Computed values

Within revPBE, TiN (titanium mononitride) (at 6 GPa) is found to have an average DOS within approximately ±0.2 eV of the Fermi level of 0.422 states/eV per atom, a mean Fermi velocity ⟨v_F⟩ of 7.059 10⁵ m/s, a free-carrier plasma energy averaged over all directions of 7.708 eV and a bulk resistivity × MFP, directional mean of 6.024 10⁻¹⁶ Ω m². Experimentally, TiN (Fm-3m) at ambient pressure has a plasma energy of 7 eV.
MnAl (manganese aluminum) in Pm3̄m was studied in r²SCAN, where its average DOS within approximately ±0.2 eV of the Fermi level equals 0.507 states/eV per atom, its mean Fermi velocity ⟨v_F⟩ equals 5.492 10⁵ m/s, its spin polarisation near the Fermi level equals -42.53 % and its largest local magnetic moment (spin contribution) equals 3.358 μ_B. As measured, MnAl (τ, P4/mmm) has an ordered moment of 1.94 μB (for Mn).
FeNi₇ in Cmmm (-1.2% uniaxial strain along [001]) was studied in GGA-PBEsol, where its average DOS within approximately ±0.2 eV of the Fermi level equals 1.253 states/eV per atom, its spin polarisation near the Fermi level equals -72.92 %, its largest local magnetic moment (spin contribution) equals 2.736 μ_B, its E_strain equals 1.494 meV per atom and its uniaxial stress (tension positive) equals -3.759 GPa.
Ag₃Cu₃Sn₂ in Pm (+3% biaxial strain in the (001) plane) was studied in GGA-PBEsol, where its average DOS within approximately ±0.2 eV of the Fermi level equals 0.296 states/eV per atom, its E_strain equals 13.74 meV per atom and its mean in-plane stress σ_∥ (positive = tensile) equals 4.575 GPa.
Sr₂HfLaO₆ in Fm3̄m was studied in r²SCAN+rVV10, where its average DOS within approximately ±0.2 eV of the Fermi level equals 0.711 states/eV per atom.
MoSiC₂ in P4̄m2 (+3% biaxial strain in the (001) plane, other dimensions held) was studied in r²SCAN, where its average DOS within approximately ±0.2 eV of the Fermi level equals 0.670 states/eV per atom, its mean Fermi velocity ⟨v_F⟩ equals 3.886 10⁵ m/s, its E_strain equals 27.88 meV per atom and its mean in-plane stress σ_∥ (positive = tensile) equals 11.89 GPa.
Au₄InAg in R3 was studied in AM05, where its average DOS within approximately ±0.2 eV of the Fermi level equals 0.296 states/eV per atom.
Within r²SCAN, SrAl₂Si₂ in P3̄m1 (at 1.5 GPa) is found to have an average DOS within approximately ±0.2 eV of the Fermi level of 0.092 states/eV per atom and a melting point of 1300 K. As measured, SrAl2Si2 (P-3m1) at ambient pressure has a melting point of 1293 K (thermal analysis).
Within AM05, BaAg₂O₂ in P3̄m1 (remark: doubtful) is found to have an average DOS within approximately ±0.2 eV of the Fermi level of 0.051 states/eV per atom.
MgLaTl in P6̄2m was studied in GGA-PBE (remark: doubtful), where its average DOS within approximately ±0.2 eV of the Fermi level equals 0.271 states/eV per atom.
Within LDA, Ni (nickel) is found to have an average DOS within approximately ±0.2 eV of the Fermi level of 1.702 states/eV per atom, a mean Fermi velocity ⟨v_F⟩ of 2.810 10⁵ m/s, a spin polarisation near the Fermi level of -78.75 %, a largest local magnetic moment (spin contribution) of 0.605 μ_B, a Voigt–Reuss–Hill shear modulus of 112.6 GPa and a Young's modulus E in the Hill approximation of 295.1 GPa. Experimentally, it has an ordered moment of 0.6 μB (fcc, for Ni, 0 K, neutron diffraction), a shear modulus of 76 GPa (fcc) and a Young's modulus of 200 GPa (fcc, 298 K).
Heusler Ni2MnSn in Fm-3m (-2.25% biaxial strain in the (111) plane) was studied in GGA-PBE, where its average DOS within approximately ±0.2 eV of the Fermi level equals 0.619 states/eV per atom, its mean Fermi velocity ⟨v_F⟩ equals 4.609 10⁵ m/s, its spin polarisation near the Fermi level equals -28.69 % and its largest local magnetic moment (spin contribution) equals 3.786 μ_B.
TaNbP2 in P3m1 was studied in TPSS (remark: doubtful), where its average DOS within approximately ±0.2 eV of the Fermi level equals 0.421 states/eV per atom.
AuCu₂Sn in Amm2 was studied in GGA-PBEsol, where its average DOS within approximately ±0.2 eV of the Fermi level equals 0.291 states/eV per atom.
ZrMoP₂ in Imm2 was studied in PBE+rVV10L, where its average DOS within approximately ±0.2 eV of the Fermi level equals 0.282 states/eV per atom and its mean Fermi velocity ⟨v_F⟩ equals 2.606 10⁵ m/s.
MoAsI in R3m was studied in r²SCAN+rVV10, where its average DOS within approximately ±0.2 eV of the Fermi level equals 0.218 states/eV per atom and its mean Fermi velocity ⟨v_F⟩ equals 3.480 10⁵ m/s.
IrCoAl₄ in Cmmm (+1.5% uniaxial strain along [100], other dimensions held) was studied in GGA-PBEsol, where its average DOS within approximately ±0.2 eV of the Fermi level equals 0.424 states/eV per atom, its E_strain equals 3.648 meV per atom and its uniaxial stress (tension positive) equals 5.128 GPa.
Within r²SCAN+rVV10, CuHgI4 in P-4m2 is found to have an average DOS within approximately ±0.2 eV of the Fermi level of 0.709 states/eV per atom.
Heusler Co2MnGa in Fm-3m (+1.5% uniaxial strain along [110], other dimensions held) was studied in GGA-PBE, where its average DOS within approximately ±0.2 eV of the Fermi level equals 0.610 states/eV per atom, its mean Fermi velocity ⟨v_F⟩ equals 1.916 10⁵ m/s, its spin polarisation near the Fermi level equals 64.49 %, its largest local magnetic moment (spin contribution) equals 2.771 μ_B, its E_strain equals 2.714 meV per atom and its uniaxial stress (tension positive) equals 4.925 GPa. As measured, unstrained Co2MnGa (L21, Fm-3m) has an ordered moment of 3 μB (for Mn).
Within WC, CoNi3B2 in Fmm2 (-1% uniaxial strain along [001]) is found to have an average DOS within approximately ±0.2 eV of the Fermi level of 0.696 states/eV per atom, a spin polarisation near the Fermi level of -15.05 % and a largest local magnetic moment (spin contribution) of 0.603 μ_B.
Within PBE+D3(BJ), Ca₂C in R3̄m (on the lattice of Ca2N) is found to have an average DOS within approximately ±0.2 eV of the Fermi level of 1.425 states/eV per atom and a mean Fermi velocity ⟨v_F⟩ of 1.514 10⁵ m/s.
GaBNSb in R3m (at 12 GPa) was studied in GGA-PBE, where its average DOS within approximately ±0.2 eV of the Fermi level equals 0.138 states/eV per atom.
Ta2Nb2AsP3 in Cm (+1.2% biaxial strain in the (010) plane) was studied in GGA-PBEsol (remark: doubtful), where its average DOS within approximately ±0.2 eV of the Fermi level equals 0.137 states/eV per atom.
Within rSCAN, NbMo in Pm3̄m is found to have an average DOS within approximately ±0.2 eV of the Fermi level of 0.568 states/eV per atom and a mean Fermi velocity ⟨v_F⟩ of 8.612 10⁵ m/s.
Within GGA-PBE, Hf2Zr2N3 in R3m (-0.8% biaxial strain in the (0001) plane) is found to have an average DOS within approximately ±0.2 eV of the Fermi level of 0.642 states/eV per atom, an E_strain of 2.257 meV per atom and a mean in-plane stress σ_∥ (positive = tensile) of -3.461 GPa.
Within GGA-PBE, rock-salt tantalum monocarbide is found to have an average DOS within approximately ±0.2 eV of the Fermi level of 0.313 states/eV per atom and a mean Fermi velocity ⟨v_F⟩ of 9.644 10⁵ m/s.
Sn₂Cd₂SeTe₃ in Pmm2 (-2.4% uniaxial strain along [001]) was studied in rev-vdW-DF2, where its average DOS within approximately ±0.2 eV of the Fermi level equals 0.219 states/eV per atom, its E_strain equals 3.045 meV per atom and its uniaxial stress (tension positive) equals -1.343 GPa.
Within r²SCAN+D3(BJ), Na₃SbAs₂Br₂ in Fmm2 (remark: doubtful) is found to have an average DOS within approximately ±0.2 eV of the Fermi level of 0.312 states/eV per atom.
Within RPBE, TaW₂Mo in P2/m (+0.75% biaxial strain in the (001) plane) is found to have an average DOS within approximately ±0.2 eV of the Fermi level of 0.384 states/eV per atom and a mean Fermi velocity ⟨v_F⟩ of 7.508 10⁵ m/s.
Within RPBE, Mo₂Rh₂Cu in I4mm is found to have an average DOS within approximately ±0.2 eV of the Fermi level of 0.821 states/eV per atom.
Within r²SCAN+rVV10, Cr₃RuCN₃ in P3m1 is found to have an average DOS within approximately ±0.2 eV of the Fermi level of 0.704 states/eV per atom.
Ru₄N₃ in I4/mmm (on the lattice of Nb4N3) was studied in GGA-PBEsol, where its average DOS within approximately ±0.2 eV of the Fermi level equals 1.349 states/eV per atom, its spin polarisation near the Fermi level equals -8.35 % and its largest local magnetic moment (spin contribution) equals 0.288 μ_B.